Computed values

In experiments on ZrSe2 (P-3m1), a = 3.79, c = 6.18 Å (CdI2 type). Calculations on 1T-zirconium diselenide in P3̄m1 with vdW-DF-cx yield an a of 3.738 Å and a lattice constant c of 6.092 Å. Measurements on CaC2 (I4/mmm) find a = 3.88, c = 6.38 Å (C11). With r2SCAN-L, we obtain for CaC2 in I4/mmm an a of 3.842 Å and a lattice constant c of 6.358 Å. In experiments on TiBr2 (P-3m1), a = 3.629, c = 6.492 Å (CdI2 type). With SCAN, we obtain for titanium dibromide (TiBr₂) in P3̄m1 an a of 3.837 Å and a lattice constant c of 6.446 Å. In the lab, LiSrBO3 (P21/c) shows a = 6.476, b = 6.684 Å (diffraction, on the paper's own axes). Calculations on LiSrBO₃ in P2₁/c with revPBE yield an a of 6.787 Å, a length of lattice vector b of 6.727 Å, a lattice constant c of 7.997 Å and a unit cell parameter beta of 124.36 degrees.